Crystal & Symmetry & Case & Functional & Remark & Result & experiment \\
\hline
orthorhombic Sn8Au2NiCo & No. 65 & - & DFT (PBEsol) & - & cell volume per atom 22.1 Å³/atom & - \\
monoclinic GaTlZnSe2Te2 & No. 5 & - & DFT (PBEsol) & - & ΘD (elastic) 181.5 K & - \\
rhombohedral In2B3AsSb4 & No. 160 & - & HISS+SOC & - & theoretical band gap 0.00 eV & - \\
RuNi3Cu3Al & R3m & - & PET-OMat-S (machine-learned potential) & without LO-TO splitting & highest optical phonon frequency at Γ 322 cm^-1 & - \\
orthorhombic GeH3Cl (chlorogermane) & No. 36 & - & r2SCAN+D3(BJ) & doubtful & hole conductivity effective mass (directional harmonic mean) 1.425 m0 & - \\
tetragonal UAsTe & No. 129 & (001) in-plane biaxial strain of +1.5% & AM05 & - & magnetization M 0.70 Bohr magnetons per atom & unstrained UAsTe (I4/mmm): saturation moment per atom 0.43 μB (magnetization) \\
InSiTe3 & P-31m & +3% shear strain between [11-20] and [1-100] & LDA+SOC & doubtful: the gap is so narrow that the bands may be crossed or inverted & theoretical lowest direct band-gap energy E_dir 0.475 eV & - \\
triclinic ICl3 (iodine trichloride) & No. 2 & under 0.5 GPa & r2SCAN+D3(BJ) & - & theoretical lowest direct band-gap energy E_dir 1.830 eV & - \\
Rh5Ni3 & Cmmm & - & PBEsol+DMFT & - & highest long-lived on-site d-electron moment in the paramagnetic (PM) phase 0.278 μ_B; maximum instantaneous local moment of a d shell 1.304 μ_B; mass enhancement m*/m 1.539 & - \\
hexagonal YSc3N2 & No. 194 & (0001) in-plane biaxial strain of -1.2% & DFT (PBEsol) & - & N(E) within ~0.4 eV of EF 0.684 states/eV per atom; energy relative to the unstrained structure 4.158 meV atom⁻¹; mean in-plane stress (negative in compression) -3.495 GPa & - \\
Ba2HgMoO6 & Fm-3m & - & DFT (LDA) & - & bulk modulus B0 142 GPa & - \\
tetragonal Mo5W4Nb & No. 123 & - & r2SCAN-L & - & cell volume per atom 16.1 Å³/atom & - \\
orthorhombic ordered Sn0.4Ge0.3Si0.3 & No. 44 & (001)-plane biaxial strain: -4.5%, cell clamped out of plane & DFT (LDA) & - & N(E) within ~0.2 eV of EF 0.070 states/eV per atom; energy relative to the unstrained structure 53.73 meV atom⁻¹; mean in-plane stress (negative in compression) -8.327 GPa & - \\
tetragonal Ga2PdLaSi & No. 107 & - & DFT (PBEsol) & - & cell volume per atom 18.9 Å³/atom & - \\
trigonal ZnMgSrF6 & No. 149 & (0001) in-plane biaxial strain of -1% & hybrid DFT (HSE06) & - & cell volume per atom 14.0 Å³/atom & - \\
LiAl2NbO6 & R3 & - & MACE-MPA-0 (machine-learned potential) & - & formation energy from the elements -2.82 eV atom⁻¹ & - \\